With SevenNet-l3i5 (machine-learned potential), we obtain for GaPO4 (I-4) a volume of 15.6 Å³/atom. Experiment gives GaPO4 (P3121) a volume of 12.74 Å³/atom (293 K, diffraction).
With GGA-PBEsol, we obtain for YAlN2 (P3m1) a volume of 14.1 Å³/atom.
Calculations on palladium silicide (P-62m) with GGA-PBEsol yield a volume of 13.9 Å³/atom. As measured, it has a volume of 13.94 Å³/atom (diffraction).
Calculations on ThRhGa (P-62m) with GGA-PBEsol yield a volume of 19.7 Å³/atom.
Calculations on ZrGeTe (P4/nmm) with SevenNet-0 (machine-learned potential) yield a volume of 22.5 Å³/atom. Experiment gives it a volume of 21.42 Å³/atom (diffraction).
With Stillinger-Weber (force field), we obtain for Cd2Zn3S5 (R3m) a volume of 21.7 Å³/atom.
Calculations on AuCuSn2 (Imm2) with GGA-PBEsol yield a volume of 20.4 Å³/atom.
Calculations on Au2Ni3Sn2 (C2/m) with GGA-PBE yield a volume of 17.5 Å³/atom.